Calculated properties

Task: estimate the PET-OMat-S (machine-learned potential) result for molybdenum copper sulfide (MoCu3S4) (space group #215) (lattice fixed to that of MoCu3Se4).
Answer: bulk modulus 24 GPa

In the lab, TaP (I41md) shows a bulk modulus of 225 GPa (synchrotron XRD in a diamond anvil cell).
Task: estimate the r²SCAN result for TaP (space group I41md).
Answer: bulk modulus 215 GPa

Task: estimate the PBEsol result for intermetallic CoAgSn6 (space group #148).
Answer: bulk modulus 66 GPa

Task: estimate the PBEsol result for intermetallic LiVPtZn (space group #216).
Answer: bulk modulus 158 GPa

Task: estimate the PBEsol result for sodium mercury sulfide (NaHgS) (space group #12).
Answer: bulk modulus 17 GPa

Q: What does rVV10 give for Al2 Br1 Cl1 Te2 (space group #8)?
A: The bulk modulus is 15 GPa.

Q: What does PBEsol give for intermetallic Zr6PdBi2 (space group #189)?
A: The bulk modulus is 117 GPa.

Q: What does MACE-MPA-0 (machine-learned potential) give for YbMnIn5 (space group P4/mmm)?
A: The bulk modulus is 45 GPa.

Q: What does r2SCAN+D3(BJ) give for Re1 S3 Se1 Ti1 (space group #160)?
A: The bulk modulus is 56 GPa.

Task: estimate the MACE-MPA-0 (machine-learned potential) result for LiCd2GaS4 (space group I-4).
Answer: bulk modulus 47 GPa

Q: What does MACE-MPA-0 (machine-learned potential) give for intermetallic V6MnCo (space group #38)?
A: The bulk modulus is 206 GPa.

Q: What does PET-OMat-S (machine-learned potential) give for lanthanum cobalt nitride (La3Co2N6) (space group #139)?
A: The bulk modulus is 142 GPa.